formula	space group	functional	calculated E_g [eV]	lab value
half-Heusler ZrPdPb	-	r2SCANh	0.75	-
Sr2ScTaO6 (strontium scandium tantalum oxide)	No. 14	HSE06	5.12	-
Na4RuO4	P-1	r2SCAN	0.65	-
In2GeS	No. 122	HSE06	0.59	-
Mg6TiO8 (magnesium titanium oxide)	No. 225	HSE06	5.55	-
KScO2 (potassium scandium oxide)	No. 166	r2SCAN	4.18	-
Ba2AlCr2F11	P32	r2SCAN+U	2.83	-
Hf-Mn-Ru compound Hf5MnRu4	No. 123	r2SCAN	0.00	-
Ruddlesden–Popper Cs2PbBr4	-	r2SCAN+rVV10	2.44	-
AgCoF5 (silver cobalt fluoride)	No. 15	HSE06	2.82	-
Ca3Al3N5	P-1	DD-RSH-CAM	4.37	-
La2Co2O3Se2	No. 139	HSE06	2.71	optical gap 1.4 eV (powder, absorption onset)
K3Li3P2	P3m1	HSE06	0.39	-
Si2Se	Imma	r2SCAN	0.22	-
CdAl4P4Se	No. 82	HSE06	2.58	-
GaAsS3	No. 36	HSE06	1.43	-
YCu2O4 (yttrium copper oxide)	No. 15	r2SCAN+U	0.77	-
stishovite (SiO2)	No. 136	HSE06	7.66	optical gap 8.75 eV (single crystal, 290 K, optical absorption threshold)
MnHfF6	Fm-3m	HSE06	5.82	-
InAlO3 (indium aluminum oxide)	No. 194	DD-r2SCANH with spin-orbit coupling	5.51	-
Ba2TeCl2	No. 164	HSE06	3.73	-
Nb-Ni compound NbNi	No. 63	r2SCAN	0.00	-
Ga2SiS	I-42d	r2SCAN	1.70	-
Cs2CoF5 (cesium cobalt fluoride)	No. 65	HSE06	4.12	-